Calculations on an epitaxial Pd monolayer with the in-plane lattice constant of its Mo(110) substrate with PBEsol (remark: the added element's arrangement is assumed) yield a work function of 4.59 eV.

When NiSi (Pnma) is measured, the work function is 4.82 eV. With optB88-vdW//rev-vdW-DF2, we obtain for a (110)-oriented surface of orthorhombic NiSi (nickel monosilicide) (Pnma) (outer planes as cut: Si/Si/Ni2/Si at depths of 0.0/0.4/0.9/1.4 Å, axes: 5.2 × 3.4 × 5.6 Å) (remark: not checked against measurements) a work function of 4.76 eV.

When ZrSi2 (Cmcm) is measured, the work function is 3.95 eV. With RPBE//rev-vdW-DF2, we obtain for a (100)-oriented surface of orthorhombic ZrSi2 (zirconium disilicide) (Cmcm) (axes: 3.7 × 14.8 × 3.7 Å) (remark: not checked against measurements) a work function of 4.25 eV.

Calculations on Cu(111) with 1/4 ML of substitutional Ni in the topmost layer with PBEsol (remark: the added element's arrangement is assumed) yield a work function of 5.02 eV.

Experiment gives PtSi (Pnma) a work function of 5.4 eV (300 K). With optB88-vdW//rev-vdW-DF2, we obtain for a (110)-oriented surface of orthorhombic PtSi (platinum silicide) (Pnma) (outer planes as cut: Pt2/Si/Si/Pt at depths of 0.0/0.6/1.0/1.5 Å, axes: 5.7 × 3.6 × 6.0 Å) (remark: not checked against measurements) a work function of 5.15 eV.

With r²SCAN+rVV10, we obtain for Co(0001) with 1/4 ML of substitutional Au in the topmost layer (remark: the added element's arrangement is assumed) a work function of 5.30 eV.

Calculations on the (3 3 -1) surface of NiAl (Pm-3m) (unreconstructed, vicinal to (110), lowest-energy edge termination in PBEsol at midway chemical potentials, whose least coordinated atom is Al with 7 neighbours, with 0.5 more Al atoms per period than the crystal and its terraces would have) with r²SCAN+rVV10 on rescaled PBEsol geometries (remark: not checked against measurements) yield a work function of 4.64 eV.

With RPBE, we obtain for two layers of pseudomorphic Rh on Ir(111) (remark: the added element's arrangement is assumed) a work function of 4.96 eV.

With RPBE, we obtain for Ru(0001) with 1/4 ML of substitutional Ni in the topmost layer (remark: the added element's arrangement is assumed) a work function of 4.73 eV.

Experimentally, TiSi2 (Fddd) has a work function of 4.1 eV. Calculations on a (101)-oriented surface of orthorhombic TiSi2 (titanium disilicide) (Fddd) (C54 structure, axes b < a < c, 17.8 Å slab, relaxed in the 1×1 cell, cut between atomic planes 1.03 Å apart, with Si outermost on both sides) with r²SCAN yield a work function of 4.62 eV.

With LDA on rescaled PBEsol geometries, we obtain for the (1 1 -1) surface of MoSi2 (C11b structure, unreconstructed, vicinal to (110), lowest-energy edge termination in PBEsol at midway chemical potentials, whose least coordinated atom is Si with 5 neighbours, with 1 more Si atom per period than the crystal and its terraces would have) (remark: not checked against measurements) a work function of 4.54 eV.

In experiments on TiN (Fm-3m), the work function is 3.74 eV. Calculations on a (100)-oriented surface of cubic TiN (titanium nitride) (Fm-3m) (unreconstructed) with RPBE on rescaled PBEsol geometries (remark: not checked against measurements) yield a work function of 2.78 eV.

As measured, CoSi (P213) has a work function of 4.87 eV (polycrystal). Calculations on a (310)-oriented surface of cubic CoSi (cobalt monosilicide) (P213) (outer planes as cut: Si/Si/Co/Si at depths of 0.0/0.2/0.3/0.6 Å) with optB88-vdW//rev-vdW-DF2 (remark: not checked against measurements) yield a work function of 4.97 eV.

In the lab, CoSi2 (Fm-3m) shows a work function of 4.77 eV (photoemission in ultrahigh vacuum). Calculations on a (111)-oriented surface of cubic CoSi2 (cobalt disilicide) (Fm-3m) (outer planes as cut: Si/Co/Si/Si at depths of 0.0/0.8/1.5/3.1 Å) with RPBE//rev-vdW-DF2 (remark: not checked against measurements) yield a work function of 4.97 eV.

Calculations on pseudomorphic 2 ML Ag/W(110) with RPBE (remark: the added element's arrangement is assumed) yield a work function of 4.14 eV.

With optB88-vdW//rev-vdW-DF2, we obtain for a (100)-oriented surface of cubic Al1 Mo3 (Pm-3n) (outer planes as cut: Mo/AlMo2/Mo/AlMo2 at depths of 0.0/1.2/2.5/3.7 Å) (remark: not checked against measurements) a work function of 4.33 eV.

Calculations on Ta(110) with 1/4 ML of substitutional Bi in the topmost layer with RPBE (remark: the added element's arrangement is assumed) yield a work function of 3.83 eV.

With optB88-vdW//rev-vdW-DF2, we obtain for a (101)-oriented surface of tetragonal VAl3 (vanadium trialuminide) (I4/mmm) (outer planes as cut: V/Al/Al/Al at depths of 0.0/0.9/1.7/2.6 Å, axes: 3.8 × 3.8 × 8.3 Å) (remark: not checked against measurements) a work function of 3.89 eV.

In the lab, IrSi (Pnma) shows a work function of 5.08 eV (photoemission in UHV). Calculations on a (110)-oriented surface of orthorhombic IrSi (iridium monosilicide) (Pnma) (outer planes as cut: Ir2/Si/Si/Ir2 at depths of 0.0/0.5/0.9/1.4 Å, axes: 5.6 × 3.3 × 6.3 Å) with rev-vdW-DF2 (remark: not checked against measurements) yield a work function of 5.07 eV.

With optB88-vdW//rev-vdW-DF2, we obtain for a (10-11)-oriented surface of hexagonal Al5 W1 (P6322) (outer planes as cut: Al/W/Al/Al at depths of 0.0/0.3/0.6/1.0 Å) (remark: not checked against measurements) a work function of 4.23 eV.

Experimentally, Al3Ta (phase not stated) has a work function of 3 eV (1500 K, approximate). With r²SCAN+rVV10//rev-vdW-DF2, we obtain for the (101) surface of Al3Ta (I4/mmm) (outer planes as cut: Al/Al/Al/Ta at depths of 0.0/0.9/1.8/2.6 Å, axes: 3.8 × 3.8 × 8.6 Å) (remark: not checked against measurements) a work function of 4.76 eV.

In the lab, Al (Fm-3m) shows a work function of 4.08 eV (approximate, electrode metal). With PBEsol, we obtain for a (553)-oriented surface of cubic Al (aluminum) (Fm-3m) (unreconstructed, vicinal to (111)) (remark: not checked against measurements) a work function of 4.11 eV.

Measurements on Pd2Si (P-62m) find a work function of 5.1 eV. Calculations on a (10-11)-oriented surface of hexagonal Pd2Si (palladium silicide) (P-62m) (outer planes as cut: Si/PdSi/Si/Pd at depths of 0.0/0.5/1.0/1.2 Å) with r²SCAN+rVV10//rev-vdW-DF2 (remark: not checked against measurements) yield a work function of 4.87 eV.

Calculations on a (201)-oriented surface of cubic RuAl (ruthenium aluminide) (Pm-3m) (unreconstructed, vicinal to Al-ended (100), lowest-energy edge termination in PBEsol at midway chemical potentials, whose least coordinated atom is Al with 6 neighbours, with 0.5 more Al atoms per period than the crystal and its terraces would have) with LDA on rescaled PBEsol geometries (remark: not checked against measurements) yield a work function of 4.08 eV.

When Ag (Fm-3m) is measured, the work function is 4.3 eV (approximate). Calculations on a (775)-oriented surface of cubic Ag (silver) (Fm-3m) (unreconstructed, vicinal to (111)) with LDA on rescaled PBEsol geometries (remark: not checked against measurements) yield a work function of 4.78 eV.

Calculations on a (102)-oriented surface of orthorhombic Rh2 Si1 (Pnma) (outer planes as cut: Rh/Si/Si2/Si at depths of 0.0/0.2/0.4/0.6 Å, axes: 5.5 × 3.9 × 7.4 Å) with rev-vdW-DF2 (remark: not checked against measurements) yield a work function of 5.02 eV.

With LDA on rescaled PBEsol geometries, we obtain for a (112)-oriented surface of NiSi2 (nickel disilicide) (fluorite structure, unreconstructed, terrace ending in a whole Si-Ni-Si layer, vicinal to (111), lowest-energy edge termination in PBEsol at midway chemical potentials, whose least coordinated atom is Si with 5 neighbours, stoichiometric) (remark: not checked against measurements) a work function of 5.02 eV.

Calculations on a (011)-oriented surface of orthorhombic RhSi (rhodium silicide) (Pnma) (outer planes as cut: Si2/Rh2/Rh2/Si2 at depths of 0.0/0.7/1.0/1.7 Å, axes: 5.6 × 3.1 × 6.4 Å) with rev-vdW-DF2 (remark: not checked against measurements) yield a work function of 4.88 eV.

Calculations on the (3 2 -1)-oriented surface of WSi2 (tungsten disilicide) (C11b structure, unreconstructed, vicinal to (110), second lowest-energy edge termination in PBEsol at midway chemical potentials, whose least coordinated atom is Si with 5 neighbours, with 1 more Si atom per period than the crystal and its terraces would have) with PBEsol (remark: not checked against measurements) yield a work function of 4.78 eV.

When Pt2Si (I4/mmm) is measured, the work function is 5.6 eV (approximate mid-value of reported values). With r²SCAN+rVV10//rev-vdW-DF2, we obtain for a (110)-oriented surface of tetragonal Pt2Si (diplatinum silicide) (I4/mmm) (outer planes as cut: Pt2/Si/Pt2/Si at depths of 0.0/1.4/2.8/4.2 Å, axes: 4.0 × 4.0 × 6.0 Å) (remark: not checked against measurements) a work function of 5.39 eV.

In the lab, Ni2Si (Pnma) shows a work function of 4.94 eV. Calculations on a (102)-oriented surface of orthorhombic Ni2Si (dinickel silicide) (Pnma) (outer planes as cut: Ni/Si/Si/Si at depths of 0.0/0.2/0.3/0.4 Å, axes: 5.0 × 3.7 × 7.0 Å) with optB88-vdW//rev-vdW-DF2 (remark: not checked against measurements) yield a work function of 4.90 eV.

With optB88-vdW//rev-vdW-DF2, we obtain for a (01-11)-oriented surface of trigonal Al3 Ni2 (P-3m1) (outer planes as cut: Ni/Al/Ni/Al at depths of 0.0/0.5/1.1/1.4 Å, axes: 4.0 × 4.0 × 4.9 Å) (remark: not checked against measurements) a work function of 4.70 eV.